## RhO(CO2)2 (space group No. 194)
r2SCAN+rVV10 results
cell volume per atom: 16.2 Å3/atom

## Mn3Si (space group No. 139)
r2SCAN+rVV10 results
cell volume per atom: 11.9 Å3/atom
experimental value: Mn3Si (Fm-3m): volume = 11.71 Å³/atom (diffraction)

## B (space group No. 5), no spin
r2SCAN meta-GGA results
cell volume per atom: 7.1 Å3/atom
experimental value: B (R-3m): volume = 7.32 Å³/atom (diffraction)

## AuP (space group P21/c)
r2SCAN+rVV10 results
cell volume per atom: 22.7 Å3/atom

## CuSi3 (space group No. 63)
r2SCAN meta-GGA results
cell volume per atom: 17.4 Å3/atom

## Cu2FeSc3O7 (space group R3m)
r2SCAN+U results
cell volume per atom: 12.2 Å3/atom

## ZrAuTl (space group No. 216)
r2SCAN meta-GGA results
cell volume per atom: 23.1 Å3/atom

## K2Ba2SCl4 (space group No. 36)
r2SCAN meta-GGA results
cell volume per atom: 33.6 Å3/atom

## BaWCu2 (space group Pmmn)
r2SCAN meta-GGA results
cell volume per atom: 23.3 Å3/atom

## CoZrRuO6 (space group No. 4)
r2SCAN+U results
cell volume per atom: 10.3 Å3/atom

## CaAl2HfO6 (space group No. 11)
r2SCAN meta-GGA results
cell volume per atom: 9.8 Å3/atom

## BaCo3N2 (space group No. 164)
DFT (PBEsol) results
cell volume per atom: 16.0 Å3/atom

## Ba2NbAs3 (space group No. 62), no spin
r2SCAN meta-GGA results
cell volume per atom: 32.1 Å3/atom

## Hf2MnZn3 (space group No. 194)
r2SCAN meta-GGA results
cell volume per atom: 16.2 Å3/atom

## Cu2IrO4 (space group No. 10)
r2SCAN meta-GGA results
cell volume per atom: 12.6 Å3/atom

## LaHfSbO6 (space group No. 14)
r2SCAN+rVV10 results
cell volume per atom: 13.3 Å3/atom

## PdSiS3 (space group No. 55)
rev-vdW-DF2 results
cell volume per atom: 21.1 Å3/atom

## Ta5F (space group No. 13), no spin
r2SCAN meta-GGA results
cell volume per atom: 17.1 Å3/atom

## ScHf(CN2)2N (space group No. 194)
r2SCAN+rVV10 results
cell volume per atom: 13.3 Å3/atom

## CaNbV2N5 (space group Cmcm)
r2SCAN meta-GGA results
cell volume per atom: 10.6 Å3/atom

## Li2SiO3 (space group No. 12)
r2SCAN meta-GGA results
cell volume per atom: 7.5 Å3/atom
experimental value: Li2SiO3 (Cmc21): volume = 9.84 Å³/atom (diffraction)

## AlSiCN (space group No. 33)
r2SCAN meta-GGA results
cell volume per atom: 10.4 Å3/atom

## MnAlB (space group No. 12)
r2SCAN meta-GGA results
cell volume per atom: 10.4 Å3/atom

## Bi2Ge2S5 (space group No. 6)
r2SCAN+rVV10 results
cell volume per atom: 23.2 Å3/atom